First-principles data

Crystal, Symmetry, System, Theory, Remark, Result, experiment
wurtzite boron monophosphide, -, +6.75% [1-100]/[11-20] shear strain, mBEEF, -, electron effective mass 0.32 m_0, "unstrained BP (zincblende, F-43m): electron mass = 0.67 m_e (300 K)"
zinc antimonate, No. 12, -, M05, -, theoretical electronic band gap 3.56 eV, "ZnSb2O6 (P42/mnm): band gap = 3.35 eV (powder, UV-vis diffuse reflectance)"
silver tetracyanoborate, No. 215, uniaxially strained by -0.8% along [001], HSE06+BSE, -, EB of the lowest-lying direct exciton 1.932 eV; energy of the first bright exciton 4.317 eV; index of refraction n at a wavelength of 589 nm accounting for electron-hole attraction 1.712, -
TiAg2Cl6, No. 148, same cell size and shape as Ag2ZrCl6, rev-vdW-DF2, -, theoretical electronic band gap 1.41 eV, -
CsAs4N3O6, P6/mmm, +1.8% shear strain between [1-100] and [11-20], HSE06, -, theoretical lowest direct bandgap 4.464 eV; E_strain 0.706 meV/atom; shear stress τ 0.709 GPa, -
TeAsBr, No. 156, -, PET-MAD-S 1.6+D3(BJ) (machine-learned potential), -, bulk modulus K 24 GPa, -
ZnPd2Cd, No. 225, -, HSE06, -, density of states within about 0.2 eV of the Fermi energy 0.331 states/eV per atom; average Fermi velocity 9.793 10⁵ m/s; elastic stiffness c11 113.7 GPa; elastic stiffness c12 134.4 GPa; elastic stiffness c44 52.75 GPa, -
C10H4N4S4, P21/c, -, HSE06+D3, -, minimum first-shell distance around C 1.079 Å; longest C–neighbour distance in the first coordination sphere 1.441 Å, -
BeTl2GeTe4, Fmm2, -, PET-OMat-S (machine-learned potential), -, E_f -0.23 eV atom⁻¹, -
ReVNb2S8, No. 44, -, rVV10, -, volume per atom 18.9 A^3/atom, -
Ga2Al4AsBi5, No. 156, -, PBEsol, -, bulk modulus K 46 GPa, -
Pt6TaTi5, No. 65, -, EAM (force field), -, bulk modulus K 147 GPa, -
In2CuNi3, No. 156, same cell size and shape as Au3CuIn2, HISS, "doubtful: a control may not isolate what it is meant to, or may not be quite as described", density of states within about 0.2 eV of the Fermi energy 0.298 states/eV per atom; electron spin polarization in an energy window around EF -4.76 %; largest single-site spin moment (m_max) 0.880 μ_B, -
Cd3MgS3Se, No. 47, -0.75% (100) biaxial strain, optB88-vdW, -, volume per atom 20.8 A^3/atom, -
CaHfS3, R-3, -, HSE06, -, E_f -1.93 eV atom⁻¹, -
Cu3Ti4, No. 139, -, WC, -, density of states within about 0.2 eV of the Fermi energy 0.633 states/eV per atom, -